Simulation summary

Crystal; Space group; measured; Theory; Remark; Calculated band gap [eV]
MgGaAlS4; I-4; -; HSE06 hybrid DFT; -; 4.30
Al2SnO5; Cmcm; -; r2SCANh; -; 5.03
orthorhombic Be1 Cs1 F3; Pnma, No. 62; -; HSE06 hybrid DFT; -; 9.12
monoclinic Ca5 Cd1 O6; C2/m, No. 12; -; HSE06 hybrid DFT; -; 4.74
orthorhombic Al2 Ca1 Se4; Cccm, No. 66; -; HSE06 hybrid DFT; -; 3.89
Ruddlesden–Popper Sr₄Ti₃O₁₀; -; Sr4Ti3O10 (I4/mmm): band gap = 3.39 eV (film, 49.3 nm, in the basal plane, ellipsometry and reflectivity); an optimally tuned hybrid with spin-orbit coupling; -; 3.83
GeSi7; R3m; -; HSE06 hybrid DFT; -; 1.07
W2O5; Cmmm; -; r2SCANh; -; 0.00
orthorhombic Li1 N3 Si2; Cmc2₁, No. 36; optical gap = 6.4 eV (the energy of exciton creation, at an unstated temperature, by diffuse reflectance); DD-r2SCANH; -; 7.63
CaGa2Te4; I422; -; r2SCAN meta-GGA; -; 0.52
hexagonal Hg2 La1; P6/mmm, No. 191; -; r2SCAN+D4; -; 0.00
triclinic Ba1 O13 Ti6; P-1, No. 2; -; HSE06 hybrid DFT; -; 4.38
hexagonal ordered Zr₀.₅Ti₀.₅Pt₃; P6₃/mmc, No. 194; -; r2SCAN meta-GGA; -; 0.00
trigonal Mg4 Nb2 O9; P-3c1, No. 165; -; HSE06 hybrid DFT; -; 5.27
1:2 ordered perovskite Ba₃MgTa₂O₉; -; -; HSE06 hybrid DFT; -; 4.88
rhombohedral As4 Ga3 Hg1 In1 S1; R3m, No. 160; -; HSE06 hybrid DFT; -; 0.55
triclinic Cu1 F1 Nb1 O3; P-1, No. 2; -; r2SCAN+U; -; 2.24
CaCdO2; P4/mmm; Cd0.5Ca0.5O (alloy, Fm-3m): optical gap = 2.83 eV; r2SCANh; -; 1.76
cubic Cu5 Zr1; F-43m, No. 216; -; DFT (PBEsol); -; 0.00
monoclinic Bi2 O1 S2; C2/m, No. 12; Bi2 O1 S2 (P4/nmm): optical gap = 0.99 eV (from a Tauc plot that assumes a direct transition, at an unstated temperature, by diffuse reflectance, on a powder); r2SCAN+rVV10; -; 1.62
orthorhombic Cu1 Rb2 Ta1 Te4; Fddd, No. 70; -; HSE06 hybrid DFT; -; 2.09
Mg3CdO4; Cm; -; HSE06 hybrid DFT; -; 3.37
rhombohedral N8 Ti3 Y5; R-3m, No. 166; -; r2SCAN meta-GGA; -; 0.00
orthorhombic La4 O4 Se3; Amm2, No. 38; band gap = 1.9 eV (powder, diffuse reflectance); DD-r2SCANH with spin-orbit coupling; -; 2.42
CsAlCl4; Pnma; -; HSE06 hybrid DFT; -; 6.99
HfVO4; P2/c; -; r2SCANh; -; 1.98
orthorhombic Ag₂SO₄; Fddd, No. 70; optical gap = 3.86 eV (at room temperature, by diffuse reflectance, on a polycrystalline sample); HSE06 hybrid DFT; -; 3.01
orthorhombic Al1 W5; Cmmm, No. 65; -; r2SCAN meta-GGA; -; 0.00
tetragonal Hg1 In4 P4 S1; I-4, No. 82; -; r2SCAN meta-GGA; -; 0.65
orthorhombic N3 Ta1 Zn2; Cmc2₁, No. 36; N3 Ta1 Zn2 (alloy, P63mc): band gap = 2.4 eV (film, UV-Vis absorption); DD-r2SCANH with spin-orbit coupling; -; 3.76
tetragonal ordered Cd₀.₈Zn₀.₂Te; I-4, No. 82; Cd0.8Zn0.2Te (alloy, F-43m): band gap = 1.57 eV (300 K, optical transmission cut-on); HSE06 hybrid DFT; -; 1.69
rhombohedral Pb1 Tb2 Te1; R-3m, No. 166; -; HSE06 hybrid DFT; 4f levels left out; 0.00